First-principles data

compound & symmetry & system & functional & result & measured \\
\hline
B1 BaSe & - & 0.5 GPa & vdW-DF2 & mean electron mass 0.39 m_e & - \\
PdPtNi₂ & R3̄m & - & PET-OMat-S (machine-learned potential) & energy of formation 0.0 eV/atom & - \\
CdMgTe₂ & P3m1 & biaxially strained by -0.8% in the (0001) plane & DFT (PBEsol) & lowest optical phonon at the zone centre (negative if imaginary) 30.95 cm⁻¹; mean electronic relative permittivity 6.912; long-wavelength refractive index (mean over directions) 2.629 & - \\
β-SiC & - & 7.5 GPa & Tersoff (force field) & volume 10 Å³/atom & SiC (F-43m) at ambient pressure: volume 10.35 Å³/atom (diffraction) \\